{"formula": "trigonal Al₄PAs₂Sb", "sg": "P3m1, trigonal", "case": "in the Ga₄PAs₂Sb lattice", "xc": "DFT (PBEsol)", "average nearest-neighbor distance ⟨d_NN⟩ [Å]": 2.446, "mean distance between the aluminum site and the 4 closest atoms [Å]": 2.480}
{"formula": "trigonal Ga₃PBiSb", "sg": "P3m1, trigonal", "xc": "PET-OMAD-S (machine-learned potential)", "elastic stiffness c44 [GPa]": 21.83, "Poisson's ratio (Hill)": 0.295, "longitudinal sound speed in the polycrystalline material [km s⁻¹]": 3.741, "polycrystalline transverse sound velocity [km s⁻¹]": 2.016, "Debye characteristic temperature from elastic data [K]": 224.8}
{"formula": "tetragonal Ba₂TiSnO₆", "sg": "P4/mmm, tetragonal", "case": "ε_biax = -0.8% in the (100) plane", "xc": "DFT (PBE)", "theoretical bandgap energy [eV]": 1.87}
{"formula": "rhombohedral Na₃SbS₃", "sg": "R3c, rhombohedral", "xc": "PET-OMat-S+D3(BJ) (machine-learned potential)", "remark": "without LO-TO splitting", "top zone-centre optical mode [cm-1]": 328, "experiment": "Na3SbS3 (P213): highest zone-centre phonon = 334 cm⁻¹ (powder, FT-Raman)"}
{"formula": "InCu2GaO4", "sg": "P-3m1", "xc": "mBJ", "conduction-band effective mass [m₀]": 0.58}
{"formula": "Ta4InTe4Se4", "sg": "F-43m", "xc": "LAK", "theoretical bandgap energy [eV]": 0.00}
{"formula": "orthorhombic InAl₂N₃", "sg": "Cmc2₁, orthorhombic", "case": "uniaxial strain ε = -1.5% along [001]", "xc": "r2SCAN meta-GGA", "strain energy [meV per atom]": 2.032, "σ (uniaxial, tension positive) [GPa]": -3.473}
{"formula": "cubic perovskite PbZrO₃", "xc": "LAK", "volume per atom [Å³ per atom]": 14.7, "experiment": "PbZrO3 (Pbam): volume = 14.27 Å³/atom (100 K, diffraction)"}
{"formula": "tetragonal Sr₂FeBiO₆", "sg": "P4/mmm, tetragonal", "case": "in the Sr₂FeNbO₆ lattice", "xc": "r2SCAN meta-GGA", "theoretical bandgap energy [eV]": 0.00}
{"formula": "monoclinic HfO₂", "sg": "P2₁/c, monoclinic", "case": "ε_biax = -0.75% in the (001) plane", "xc": "MACE-MPA-0 (machine-learned potential)", "volume per atom [Å³ per atom]": 11.7, "experiment": "unstrained HfO2 (P21/c): volume = 11.53 Å³/atom (diffraction)"}
{"formula": "hexagonal NbS₂", "sg": "P6₃/mmc, hexagonal", "xc": "r2SCAN+rVV10", "volume per atom [Å³ per atom]": 19.5}
{"formula": "tetragonal Ga₄P₂AsSb", "sg": "P4̄2m, tetragonal", "xc": "r2SCAN meta-GGA", "mass density [g/cm^3]": 4.882, "average nearest-neighbor distance ⟨d_NN⟩ [Å]": 2.431, "cell length a [Å]": 5.671, "lattice parameter c [Å]": 5.684, "mean distance between the gallium site and the 4 closest atoms [Å]": 2.460}
{"formula": "tetragonal GeSi₇", "sg": "I4̄2m, tetragonal", "case": "ε_biax = -1.5% in the (001) plane", "xc": "mBJ", "theoretical direct gap E_g,dir [eV]": 1.440}
{"formula": "tetragonal TiNbRu₂", "sg": "P4/mmm, tetragonal", "case": "ε_biax = +1% in the (001) plane", "xc": "DFT (PBE)", "volume per atom [Å³ per atom]": 15.5}
{"formula": "pyrochlore Lu₂Ge₂O₇", "xc": "DFT (PBE)", "theoretical direct gap E_g,dir [eV]": 3.406}
{"formula": "orthorhombic HfTi₃Se₈", "sg": "Cmmm, orthorhombic", "xc": "MACE-MPA-0 (machine-learned potential)", "remark": "without LO-TO splitting", "top zone-centre optical mode [cm-1]": 190}